Formula, Symmetry, System, Method, Remark, Result, measured
ordered Sn0.25Si0.75O2, "Fmm2, orthorhombic", under 3 GPa pressure, SevenNet-l3i5 (machine-learned potential), -, volume 19.6 Å³ per atom, -
ordered AlAs0.5Sb0.5, "P-4m2, tetragonal", -, DFT-PBEsol, -, calculated energy gap 0.62 eV, -
CsTiSSe, "Pmm2, orthorhombic", -, DFT-PBE, -, calculated energy gap 0.00 eV, -
ZrSiC2, R3m, -, DFT-r2SCAN, without LO-TO splitting, highest-frequency Γ mode without LO–TO splitting 777 cm^-1, -
Be3ZnO3Se, "Pm, monoclinic", -0.75% [100] uniaxial strain, DFT-PBEsol, -, calculated energy gap 0.37 eV, -
Hf2Si2SO7, "Cm, monoclinic", -, DFT-r2SCAN, -, E_f -3.08 eV atom⁻¹, -
MoReS4, -, "sheet, +1% uniaxial strain along a shortest lattice vector, other dimensions held", MACE-MPA-0 (machine-learned potential), without LO-TO splitting, highest-frequency Γ mode without LO–TO splitting 436 cm^-1, -
Hf5NbC6, "C2/m, monoclinic", +2.4% equibiaxial strain in (001), DFT-r2SCAN, -, calculated energy gap 0.00 eV, -
Hf3Si3N8, "P-6, hexagonal", -, DFT-PBE, -, "lowest ω_opt(Γ) (< 0 if imaginary) 27.25 cm^-1; mean high-frequency relative permittivity 5.524; n_avg (long-wavelength limit, mean over directions) 2.350; signed birefringence (nε − nω) 0.068", -
ordered Sc0.5Al0.5N, "R-3m, rhombohedral", +3% [11-20] uniaxial strain, DFT-r2SCAN, -, a 3.041 Å; lattice parameter c 14.71 Å; D_calc 4.151 g/cm³; mean nearest-neighbour distance 2.076 Å; shortest N nearest-neighbour distance 2.040 Å; longest N–neighbour distance in the first coordination sphere 2.224 Å, -
NiPt, "R-3m, rhombohedral", in the NiCu lattice, DFT-PBEsol, -, net magnetization 0.38 μB/atom, "unstrained NiPt (disordered, Fm-3m): saturation moment per atom = 0.25 μB (disordered, vibrating sample magnetometer)"
Co2TlS2, "I4/mmm, tetragonal", -, PET-OMat-S (machine-learned potential), -, volume 18.2 Å³ per atom, volume = 18.13 Å³/atom (diffraction)